Formula & Symmetry & Case & expt. & Functional & Cell volume per atom [Å3/atom] \\
\hline
Ti-Ta-W-Pt compound TiTaWPt & F-43m & - & - & DFT-LDA & 15.5 \\
CaAuAs (calcium gold arsenide) & Amm2 & - & - & GGA-PBEsol & 22.2 \\
In3AlS6 (indium aluminum sulfide) & Cm & - & - & rVV10 & 23.3 \\
Cu2TlGaS4 (copper thallium gallium sulfide) & I-4 & - & - & DFT-LDA & 19.5 \\
KCdP (potassium cadmium phosphide) & P-6m2 & - & - & GGA-PBEsol & 27.5 \\
barium zinc tungstate & Fm-3m & - & volume 13.37 Å³/atom (diffraction) & GGA-PBEsol & 13.2 \\
Ti-Ta compound TiTa7 & P4/mmm & - & - & r²SCAN+rVV10 & 17.7 \\
magnesium boron nitride & P4/mmm & uniaxial [001] strain of -1% & unstrained Mg3BN3 (P63/mmc): volume 12.46 Å³/atom (diffraction) & GGA-PBEsol & 10.6 \\
NaInS2 (sodium indium sulfide) & P3m1 & - & NaInS2 (R-3m): volume 20.76 Å³/atom (diffraction) & DFT-LDA & 22.1 \\
Ru-Cu-Al compound Ru4CuAl5 & P-6m2 & - & - & GGA-PBEsol & 13.7 \\
Sc-Pd-Cu-Ni compound ScPdCu2Ni2 & Imm2 & - & - & AM05 & 12.8 \\
carbon & R-3m & uniaxial [0001] strain of +2.4% & unstrained C (Fd-3m): volume 5.67 Å³/atom (303 K, diffraction) & vdW-DF-C09 & 8.9 \\